DFT results

crystal	space group	theory	volume [Å3/atom]	measured
TaRu2Al intermetallic	P4/mmm, tetragonal	DFT-PBEsol	14.4	-
Ge3Si5	Cm, monoclinic	GFN1-xTB (tight binding)	22.9	-
Sc2CO	P-6m2, hexagonal	DFT-PBEsol	13.7	-
AgAu intermetallic	P4/mmm, tetragonal	RPBE	18.5	-
Na3AsS4	P-421c	PET-OMat-S+D3(BJ) (machine-learned potential)	20.9	-
cristobalite-type GeO2	P41212, tetragonal	PET-OMAD-S+D3(BJ) (machine-learned potential)	13.9	GeO2 (P42/mnm): volume 9.23 Å³/atom (diffraction)
InP (indium phosphide)	-	DFT-PBEsol	25.4	volume 25.41 Å³/atom (diffraction)
Nb2Mo2SeS5	Pm	GFN1-xTB (tight binding)	17.4	-
rhombohedral LiNbO3	R3c, rhombohedral	WC	10.6	volume 10.62 Å³/atom (293 K, diffraction)
fluorite-type SrF2	-	PET-MAD-S 1.6 (machine-learned potential)	16.2	volume 15.54 Å³/atom (diffraction)
SiGe5C6	P31m, trigonal	DFT (LDA)	11.4	-
Cs3Sn2PbBr9 (cesium tin lead bromide)	P-3m1, trigonal	vdW-DF-C09	38.2	-
double perovskite Sr2ZnWO6	P21/c, monoclinic	DFT-PBEsol	12.4	volume 12.52 Å³/atom (diffraction)
In2Sb2SeTe5	Cm	PET-OMat-S (machine-learned potential)	34.3	-
PbSn4Se5 (lead tin selenide)	I4/mmm, tetragonal	PET-OMat-S (machine-learned potential)	28.3	-
LuZrPt3Au intermetallic	Cm, monoclinic	SevenNet-l3i5 (machine-learned potential)	18.5	-
Ir2PtCoSi4	Pm	SevenNet-l3i5 (machine-learned potential)	14.1	-
BaLiTeF	P4/nmm, tetragonal	DFT-PBEsol	24.0	-
Zn2SO	P4/mmm, tetragonal	PET-OMAD-S (machine-learned potential)	12.9	-
AlGaSb2 (aluminum gallium antimonide)	Cm, monoclinic	PBE+D3(BJ)	29.2	-
TaNbW2Se8 (tantalum niobium tungsten selenide)	Pmm2, orthorhombic	PBE+D3(BJ)	20.5	-
CdCl2 (cadmium chloride)	R-3m, rhombohedral	rev-vdW-DF2	25.0	volume 24.94 Å³/atom (diffraction)
CeSi (cerium silicide)	Pnma, orthorhombic	PET-OMat-S (machine-learned potential)	23.3	volume 24.42 Å³/atom (diffraction)
CsCl-type TaMo	-	DFT-PBE	16.8	-
Sc2AlBP4	Cm, monoclinic	PET-OMat-S (machine-learned potential)	19.3	-
Mg2Cd6Se4TeS3	Cm, monoclinic	DFT-PBEsol	26.9	-
beta-RuP4	P-1	DFT (r2SCAN)	15.6	volume 15.44 Å³/atom (diffraction)
Cd2SSe	R3m, rhombohedral	DFT-PBEsol	26.5	-
HfZrTiN3	Fmm2	PET-MAD-S 1.6 (machine-learned potential)	11.3	-
Si3GeC4	P-43m	GFN1-xTB (tight binding)	11.5	-
LaH3 (lanthanum hydride)	Fm-3m, cubic	DFT (r2SCAN)	10.8	-
HfSiO4	I-4m2, tetragonal	DFT-PBE	11.5	HfSiO4 (I41/amd): volume 10.73 Å³/atom (diffraction)